Simulation summary

formula & space group & system & experiment & theory & remark & result \\
\hline
Ge$_5$Si$_2$ & No. 160 & 6 GPa & - & LAK & - & m$_h$* (harmonic average over directions) 0.155 m₀ \\
SnMgSe$_2$ & No. 26 & keeping the PbMgSe$_2$ lattice & - & PBEsol & - & m$_h$* (harmonic average over directions) 0.885 m₀ \\
WO3 & P-421m & - & - & PBEsol & doubtful & m$_h$* (harmonic average over directions) 1.670 m₀ \\
GeBi$_2$Sb$_2$Te$_7$ & No. 164 & - & - & rev-vdW-DF2 & doubtful: the gap is so narrow that the bands may be inverted & m$_h$* (harmonic average over directions) 0.054 m₀ \\
ordered Mg$_{0.5}$Cd$_{0.5}$S$_{0.75}$Se$_{0.25}$ & No. 25 & - & - & TASK & doubtful & m$_h$* (harmonic average over directions) 0.637 m₀ \\
ordered Mg$_{0.6}$Hg$_{0.4}$Se$_{0.2}$Te$_{0.8}$ & No. 160 & (0001) biaxial strain, ε = +2% & - & PBEsol & - & m$_h$* (harmonic average over directions) 0.118 m₀; strain energy E$_s$ 5.671 meV atom⁻¹; average in-plane stress (tensile positive) 1.391 GPa \\
KO & No. 64 & uniaxial strain ∥ [100]: +0.75% & - & r2SCAN & - & m$_h$* (harmonic average over directions) 4.022 m₀; strain energy E$_s$ 0.125 meV atom⁻¹; uniaxial tensile stress (negative in compression) 0.402 GPa \\
AgAlO$_2$ & No. 194 & - & - & SOGGA11 & doubtful & m$_h$* (harmonic average over directions) 3.011 m₀ \\
MgAg2ZrSe4 & I-4 & - & - & rMS-RPBEl & - & m$_h$* (harmonic average over directions) 1.158 m₀ \\
87R-SiC & No. 160 & (0001)-plane biaxial strain: +2.4%, cell clamped out of plane & unstrained SiC (4H, P63mc): hole mass 1 m_e (300 K) & PBEsol & doubtful: the result may have an error that comes from the set-up or the analysis & m$_h$* (harmonic average over directions) 0.590 m₀ \\
TeAsCl & No. 12 & - & - & r²SCAN+D3(BJ) & doubtful: the gap is so narrow that the bands may be inverted & m$_h$* (harmonic average over directions) 0.529 m₀ \\
ordered GeSe$_{0.5}$Te$_{0.5}$ & No. 31 & - & - & PBEsol & - & m$_h$* (harmonic average over directions) 0.231 m₀ \\
AgLuTe2 & R-3m & - & - & vdW-DF-cx & - & m$_h$* (harmonic average over directions) 0.220 m₀ \\
AgZnAlSe$_3$ & No. 8 & Cm configuration, 57% heteroatomic pairs & - & GAM & - & m$_h$* (harmonic average over directions) 0.993 m₀ \\
ordered Cs$_{0.5}$Rb$_{0.5}$MgSb$_{0.75}$As$_{0.25}$ & No. 107 & - & - & LDA & - & m$_h$* (harmonic average over directions) 0.479 m₀ \\
CaZnPH & No. 166 & - & - & MS-B86bl & - & m$_h$* (harmonic average over directions) 0.338 m₀ \\
ordered Ga$_{0.375}$Al$_{0.625}$P$_{0.875}$As$_{0.125}$ & No. 160 & (0001) biaxial strain, ε = -1.5% & - & PBEsol & - & m$_h$* (harmonic average over directions) 0.367 m₀; strain energy E$_s$ 5.681 meV atom⁻¹; average in-plane stress (tensile positive) -2.926 GPa \\
CsAuC$_2$ & No. 131 & - & - & PBEsol & doubtful & m$_h$* (harmonic average over directions) 0.834 m₀ \\
CsRbSnF$_6$ & No. 149 & - & - & TASK & doubtful & m$_h$* (harmonic average over directions) 5.467 m₀ \\
2H-WS2 & P63/mmc & +2.4% shear strain between [11-20] and [1-100] & WS2 (single layer, P63/mmc): hole mass 0.39 m_e (monolayer, film, 300 K, parabolic fit of ARPES bands) & r²SCAN+rVV10 & - & m$_h$* (harmonic average over directions) 0.699 m₀ \\
ordered Rb$_{0.5}$K$_{0.5}$Cu$_2$Cl$_2$I & No. 6 & (100) biaxial strain, ε = +3% & - & r2SCAN & doubtful & m$_h$* (harmonic average over directions) 5.385 m₀ \\
MnSnF$_6$ & No. 2 & - & - & PBEsol+U & doubtful & m$_h$* (harmonic average over directions) 2.235 m₀ \\
CsLuCdTe$_3$ & No. 63 & - & - & optB88-vdW & - & m$_h$* (harmonic average over directions) 0.340 m₀ \\
trigonal Se & - & sheared by +4.5% between the [11-20] and [0001] axes & unstrained Se (trigonal, P3121): hole mass 1.4 m_e (density-of-states) & mBJ & - & m$_h$* (harmonic average over directions) 0.542 m₀; median optical excitation energy 4.308 eV \\
Na$_2$SiMoN$_4$ & No. 82 & (001) biaxial strain, ε = +4.5% & - & r²SCAN+D3(BJ)-ATM & - & m$_h$* (harmonic average over directions) 1.764 m₀; strain energy E$_s$ 18.79 meV atom⁻¹; average in-plane stress (tensile positive) 4.881 GPa \\
Cd$_2$As$_2$O$_7$ & No. 2 & keeping the Mg$_2$As$_2$O$_7$ lattice & - & LDA & - & m$_h$* (harmonic average over directions) 2.076 m₀ \\
C$_6$H$_8$FNS$_2$ & No. 76 & - & - & r²SCAN+D3(BJ)-ATM & doubtful & m$_h$* (harmonic average over directions) 4.070 m₀ \\
SrBiPO6 & P312 & - & - & r2SCAN & doubtful & m$_h$* (harmonic average over directions) 4.457 m₀ \\
BaAl$_2$ZrO$_6$ & No. 155 & - & - & MS1 & - & m$_h$* (harmonic average over directions) 1.040 m₀ \\
Sn$_4$AtI$_7$ & No. 8 & keeping the Pb$_4$AtI$_7$ lattice & - & rVV10 & - & m$_h$* (harmonic average over directions) 0.689 m₀ \\
MgGa$_2$SnN$_4$ & No. 25 & - & - & AK13 & doubtful & m$_h$* (harmonic average over directions) 1.432 m₀ \\
ordered W$_{0.25}$Mo$_{0.75}$Se$_2$ & No. 187 & (0001)-plane biaxial strain: -3%, cell clamped out of plane & - & r2SCAN & - & m$_h$* (harmonic average over directions) 0.711 m₀ \\